Simulation summary

Crystal & Symmetry & Case & Method & Calculated smallest direct gap [eV] & experimental value \\
\hline
ScInN2 & R-3m & - & PBEsol & 2.520 & - \\
cubic lead scandium niobate & Fm-3m, No. 225 & - & PBE+rVV10L & 2.568 & Pb2ScNbO6 (alloy, Pm-3m): band gap 3.2 eV (optical absorption edge) \\
magnesium germanium nitride & P3m1, No. 156 & applied [1-100]–[0001] shear of +2.25% & HSE06 & 1.441 & MgGeN2 (Pna21): band gap 4.28 eV (film, optical transmittance) \\
YLuSi2O7 & C2, No. 5 & +1% axial strain in the [001] direction & HSE06@PBE & 6.815 & - \\